{"compound": "KBBF (KBBF)", "space_group": "R32", "expt.": "optical gap 9.7 eV (7 K, lowest), density 2.4 g/cm³ (single crystal)", "method": "hybrid DFT (HSE06)", "calculated minimum vertical gap between the valence and conduction bands [eV]": 7.86, "density [g/cc]": 2.35, "energy above the lowest-energy combination of other phases [meV atom⁻¹]": -34}
{"compound": "CsPbBr3", "space_group": "Cmcm", "method": "HSEsol", "E_f [eV/atom]": -1.40}
{"compound": "Ca2Ni5O12", "space_group": "P-1", "method": "r²SCAN+U", "calculated minimum vertical gap between the valence and conduction bands [eV]": 1.33}
{"compound": "rhombohedral BiBr₆Cs₂Tl", "space_group": "R3̄", "method": "r²SCAN+rVV10", "net spin moment [μB/atom]": 0.00}
{"compound": "orthorhombic Be₅C₃K₂N₈", "space_group": "Pmm2", "system": "compare: mixture", "method": "RPBE", "volume calculated with the RPBE functional [Å^3/atom]": 14.75, "energy of formation E_f at the RPBE level [eV/atom]": -0.548}
{"compound": "cubic Cs₂F₆Te", "space_group": "Fm3̄m", "method": "DFT-PBE", "atomic volume [Å^3/atom]": 24.5}
{"compound": "Li10Ag2O7", "space_group": "I-4m2", "method": "DFT (r2SCAN)", "density [g/cc]": 3.70, "energy above the lowest-energy combination of other phases [meV atom⁻¹]": 61, "atomization energy per atom [eV/atom]": 3.76, "N(EF) [per eV per atom]": 0.09}
{"compound": "hcp In", "space_group": "P63/mmc", "system": "no spin", "expt.": "In (I4/mmm): cohesive energy 2.52 eV per atom (0 K); In (distorted ccp, I4/mmm): density 7.31 g/cm³", "method": "DFT-PBE", "density [g/cc]": 6.88, "atomization energy per atom [eV/atom]": 2.31, "N(EF) [per eV per atom]": 0.46}
{"compound": "monoclinic Ni₃S₈Zr₄", "space_group": "Cm", "method": "hybrid DFT (HSE06)", "calculated minimum vertical gap between the valence and conduction bands [eV]": 0.65}
{"compound": "rhombohedral AcO₃Ti", "space_group": "R3̄c", "method": "DFT (r2SCAN)", "atomic volume [Å^3/atom]": 12.9}
{"compound": "karrooite (magnesium dititanate)", "method": "r²SCAN+U", "net spin moment [μB/atom]": 0.00}
{"compound": "BeAl3B5", "space_group": "P-62m", "method": "DFT-PBE", "density [g/cc]": 2.97, "energy above the lowest-energy combination of other phases [meV atom⁻¹]": 79, "atomization energy per atom [eV/atom]": 5.00, "N(EF) [per eV per atom]": 0.15}